DFT results

An As_{Sn} center (site 2 of 2) in AgCu2Sn (space group Amm2, no. 38) (12.5% As) was studied in GGA-PBEsol, where its unit cell dimension a equals 4.323 angstrom, its b lattice parameter equals 5.646 angstrom, its length of lattice vector c equals 10.07 angstrom, its doped-site bond distance d_avg, averaged over the 12 nearest neighbours equals 2.807 angstrom and its atomic volume change ΔΩ/Ω0 equals -0.340 %.
Within HSEsol, the (100) facet of GeSiO4 (space group Cmmm, no. 65) (15.3 Å film) is found to have a theoretical smallest direct gap of 4.333 eV.
Within GGA-PBEsol, Na4ScNbN4 (space group P2/m, no. 10) is found to have a volume per atom of 16 Å^3/atom.
The (11-20) facet of MgGeN2 (space group P3m1, no. 156) (9.7 Å film) was studied in PBE+D3(BJ), where its E_vac − E_CBM equals 3.9 eV.
Within PBEsol+D3(BJ), a S_{In} (q = 0) center in InGa3Se2S2 (space group P3m1, no. 156) (32-atom cell) is found to have a total spin moment per cell of 1 Bohr magnetons and a maximum atom-resolved spin moment of 0.323 Bohr magnetons.
A freestanding sheet of Pb2SSe was studied in GGA-PBEsol (remark: doubtful), where its E_vac − E_CBM equals 3.1 eV.
Within PBE+D3(BJ), a sheet of NbW2S5Se (space group Cm) (1 layer) (remark: doubtful) is found to have a vacuum work function of 5.6 eV.
Within GGA-PBE, a Se_{S} center in spinel Co3S4 (6.25% Se) is found to have a mean density of states in a window of roughly ±0.4 eV centred on EF of 0.650 states/eV per atom.
ilmenite ZnSnO3 was studied in GGA-PBE, where its theoretical VBM–CBM gap equals 1.3 eV. Experimentally, it has a band gap of 3.7 eV (powder, optical absorption).
An Al_{Si} center (site 2 of 6) in Si6GeCSn4 (space group Pm, no. 6) (16.7% Al) was studied in GGA-PBEsol, where its mean density of states in a window of roughly ±0.4 eV centred on EF equals 0.237 states/eV per atom.
The (110) facet of AgCuNiSn (space group F-43m, no. 216) (4.4 Å film) was studied in GGA-PBEsol, where its average nearest-neighbour interatomic distance equals 2.575 angstrom, its height difference between the highest and lowest nuclei in the film equals 2.792 angstrom and its separation of the closest pair of atoms equals 2.540 angstrom.
Within GGA-PBEsol, HfNiSi4 (space group R-3m) is found to have a volume per atom of 15 Å^3/atom.
The (110) facet of ZrSnS4 (space group Imma, no. 74) (5.1 Å film) was studied in optB88-vdW, where its ionization energy equals 6.2 eV.
Within GGA-PBE, the (110) facet of VNiSi (space group F-43m, no. 216) (3.8 Å film) is found to have a total magnetic moment per atom of 0.3 Bohr magnetons per atom.
Within GGA-PBE, TaSiC2 (space group P3m1, no. 156) (remark: doubtful) is found to have a mean density of states in a window of roughly ±0.4 eV centred on EF of 0.188 states/eV per atom.
Within r²SCAN, Y4S3O3 (space group Pnc2, no. 30) is found to have a volume per atom of 21 Å^3/atom.